GGA-PBEsol run on Ag4Cd [Immm] finished: V/N = 17 Å^3/atom
r²SCAN run on monoclinic KAgO₂ [C2/c], +0.5% biaxial strain in the (001) plane finished: V/N = 20 Å^3/atom
DFT-LDA run on monoclinic Sr₂CP₂ClBr [Cm] finished: V/N = 26 Å^3/atom
HSE run on In7P2As2Sb3 [R3m] finished: V/N = 30 Å^3/atom
DFT-LDA run on V4GeSiN2 [P-6m2] finished: V/N = 11 Å^3/atom
DFT-LDA run on hexagonal HfMoB₄ [P6/mmm] finished: V/N = 9 Å^3/atom
PET-OMat-S (machine-learned potential) run on MgIrGa [I4mm], -1% biaxial strain in the (001) plane finished: V/N = 16 Å^3/atom
GGA-PBEsol run on tetragonal ordered Sn₀.₁₂₅Si₀.₈₇₅ [P-4m2], +1.2% biaxial strain in the (001) plane finished: V/N = 22 Å^3/atom
GGA-PBEsol run on tetragonal Ca₄BiTe₂I [I4/mmm] finished: V/N = 32 Å^3/atom
TPSS run on orthorhombic B19 TiNi (remark: doubtful: it relaxed to a cell whose proportions differ from the given one's by over 8%) finished: V/N = 13 Å^3/atom [measured: TiNi (P21/m): volume 13.64 Å³/atom (diffraction)]
GGA-PBEsol run on rhombohedral Sc₄In₃N₇ [R-3m] finished: V/N = 12 Å^3/atom
DFT-LDA run on tetragonal ordered Hf₀.₂Zr₀.₈ [I4/m] finished: V/N = 21 Å^3/atom
PET-MAD-S 1.6+D3(BJ) (machine-learned potential) run on tetragonal Cd₃SeTe₂ [I-4m2] finished: V/N = 32 Å^3/atom
HSE run on tetragonal TaW₅Mo₂ [I4/mmm] finished: V/N = 16 Å^3/atom
r2SCAN+D3(BJ)-ATM run on triclinic WTiZrSnS₈ [P-1] finished: V/N = 22 Å^3/atom
r2SCAN+SOC run on La2Ni3Ge [P-6m2] finished: V/N = 20 Å^3/atom